Computed values

- Al2BaO6Ti (space group R32): PBEsol+U mean atomic volume 10.7 Å^3/atom
- MgSe3Zn2 (space group Pmm2): SevenNet-0 (machine-learned potential) mean atomic volume 24.7 Å^3/atom
- Ba2Bi2O2Se3 (space group C2/m), -0.75% uniaxial strain along [010]: PET-MAD-S 1.6 (machine-learned potential) mean atomic volume 26.9 Å^3/atom; vs experimental value: unstrained Ba2Bi2O2Se3 (P21/c): volume 26.45 Å³/atom (295 K, diffraction)
- Rh2O3 (space group R-3c), +1% biaxial strain in the (10-10) plane: DFT-PBE mean atomic volume 11.0 Å^3/atom
- In2PSb (space group P3m1), -3.6% biaxial strain in the (10-10) plane: SevenNet-0 (machine-learned potential) mean atomic volume 30.4 Å^3/atom
- CoCuNi6 (space group P4/mmm), +1.6% uniaxial strain along [001]: MACE-MPA-0 (machine-learned potential) mean atomic volume 11.1 Å^3/atom
- LaPd2Ge2 (space group I4/mmm), +2% uniaxial strain along [100]: DFT-r2SCAN mean atomic volume 19.6 Å^3/atom
- Al2Pb (space group P-3m1): LAK mean atomic volume 23.1 Å^3/atom
- CoSi (space group Pnma): DFT-PBEsol mean atomic volume 11.4 Å^3/atom
- La2Ni2In (space group P4/mbm): MACE-MPA-0 (machine-learned potential) mean atomic volume 22.8 Å^3/atom
- ZrGe2SiO8 (space group C2), +3% biaxial strain in the (001) plane: DFT-PBE mean atomic volume 18.7 Å^3/atom
- O4TiZr (space group Pmn2_1), -1% biaxial strain in the (001) plane: PET-OMat-S (machine-learned potential) mean atomic volume 11.8 Å^3/atom